Computed values

1. CoSn2 in I4/mcm, -1.2% uniaxial strain along [100]: HSE06 volume 17.6 Å^3/atom [measured: unstrained CoSn2 (I4/mcm): volume 18.42 Å³/atom (diffraction)]
2. Pt5Rh in C2/m, uniaxial strain ε = +3.6% along [100]: HSE06 (remark: without LO-TO splitting) highest Γ-point phonon frequency 205 cm-1